DFT results

crystal	space group	case	experimental value	theory	remark	mean atomic volume [A^3/atom]
MnRhCoAl	F-43m	-	-	HSE06	-	13.3
Li5CoSeO2	P4/mmm	-	-	PBEsol	-	13.0
Au3Sn	Fm-3m	-	-	r²SCAN	-	19.5
Y2ScAlO6	R-3	under uniaxial strain of -1.6% in the [0001] direction	-	SevenNet-l3i5 (machine-learned potential)	-	11.5
Co5PdCu2	R3m	-	-	r²SCAN	-	11.6
YAu2GaAl	P4/nmm	(001) biaxial strain, ε = +0.8%	-	r²SCAN	-	19.6
Sc5GeS4	I4/m	-	-	SevenNet-l3i5 (machine-learned potential)	-	18.7
Zr6MnAu	Cmmm	-	-	PBEsol	-	19.7
CaO2	I4/mmm	-	-	PBEsol	-	11.8
ZrTi3Se8	R-3m	-	-	r2SCAN+rVV10	-	23.6
Sr4MgO5	I4/mmm	-	-	MACE-MPA-0 (machine-learned potential)	-	16.4
HgGa4As4Se	R3m	under uniaxial strain of +3.6% in the [1-100] direction	-	HSE06	-	24.4
Cd5Zn2STe6	Cm	-	-	PBEsol	-	30.9
Hf3Cr5	Cmmm	-	-	PBEsol	doubtful	15.0
Sn3GeSi10	R3m	-	-	r²SCAN	-	23.2
HfTiMn3Ge4	Fmm2	-	-	PBEsol	-	14.4
C2N2Se3	Pnma	-	volume = 21.99 Å³/atom (diffraction)	rVV10	-	21.1
PbSrBiSbO6	F-43m	-	-	r²SCAN	-	15.3
Gd2Rh3Al	R-3m	P = 2.5 GPa	-	PBEsol	-	17.2
Mo4CoRh	F-43m	-	-	PBEsol	-	15.1
MoSiGe	P3212	-	-	PBEsol	-	14.0
Pb3CdSSe3	Imm2	under uniaxial strain of -1% in the [100] direction	-	rVV10	-	28.0
V2CoAl	Immm	-	-	PET-OMat-S (machine-learned potential)	-	12.6
Zn2Al3GaTe8	C2	-	-	r²SCAN	-	31.0